{"formula": "(100) Pb5S2Se2Te surface", "sg": "I4mm", "case": "film thickness 4.3 Å", "xc": "DFT (PBEsol)", "computed band-gap energy [eV]": 1.50}
{"formula": "β-magnesium dichloride", "measured": "MgCl2 (R-3m): band gap = 9.2 eV", "xc": "LDA (VWN)", "computed band-gap energy [eV]": 4.96}
{"formula": "GeSiCSn", "sg": "P3m1", "xc": "PBEsol+D3", "computed band-gap energy [eV]": 0.00}
{"formula": "BN (boron nitride)", "sg": "P-6m2", "case": "2D form, 4-layer-thick film", "measured": "BN (P-6m2): optical gap = 5.83 eV (film, 1 layer, UV-vis absorption)", "xc": "non-SCC DFTB+LJ (tight binding)", "computed band-gap energy [eV]": 3.94}
{"formula": "SrLaPd4As4", "sg": "C2/m", "case": "(010) surface, 6.5 Å film", "xc": "DFT (PBE)", "computed band-gap energy [eV]": 0.00}
{"formula": "(100) Ga2AlPAs2 surface", "sg": "I-4m2", "case": "film thickness 5.9 Å", "xc": "PBE+D3", "computed band-gap energy [eV]": 0.25}
{"formula": "(11-20) hexagonal gallium(III) phosphide surface", "case": "film thickness 9.7 Å", "measured": "GaP (wurtzite, P63mc): band gap = 2.13 eV (nanostructure, 4 K)", "xc": "HSE06@PBE", "computed band-gap energy [eV]": 2.27}
{"formula": "RbCl (rubidium chloride)", "sg": "Pm-3m", "case": "(110) surface plane, film thickness 13.7 Å", "measured": "bulk RbCl (Fm-3m): band gap = 8.29 eV", "xc": "HSE06@PBE", "computed band-gap energy [eV]": 5.56}
{"formula": "InAlO3", "sg": "R3c", "xc": "HSE06@PBE", "computed band-gap energy [eV]": 4.08}
{"formula": "(010) WMo2 surface", "sg": "Fmmm", "case": "film thickness 4.4 Å", "xc": "DFT (PBEsol)", "computed band-gap energy [eV]": 0.00}
{"formula": "zinc-blende MgSe", "sg": "F-43m", "measured": "band gap = 4.05 eV (zinc blende, 300 K)", "xc": "HSE06@PBE", "computed band-gap energy [eV]": 3.44}
{"formula": "SrMg2CO", "sg": "P3m1", "xc": "vdW-DF-cx", "computed band-gap energy [eV]": 0.00}
{"formula": "ZrSn2S6", "sg": "C2/m", "case": "2D form, layer number N = 1", "xc": "HSE06@PBE", "computed band-gap energy [eV]": 1.94}
{"formula": "hexagonal-diamond Ge", "sg": "P63/mmc", "case": "(10-10) surface, 10.4 Å film, hydrogen-capped", "xc": "HSE06 hybrid DFT", "computed band-gap energy [eV]": 1.41}
{"formula": "(001) B20 RuGe surface", "sg": "P2_13", "case": "film thickness 12.0 Å", "measured": "bulk RuGe (B20 cubic, P213): band gap = 0.15 eV (ceramic, electrical resistivity)", "xc": "DFT-LDA", "computed band-gap energy [eV]": 0.00}
{"formula": "Cs2S3 (dicesium trisulfide)", "sg": "Cmc2_1", "case": "(100) surface plane, film thickness 15.1 Å", "xc": "DFT-LDA", "computed band-gap energy [eV]": 1.25}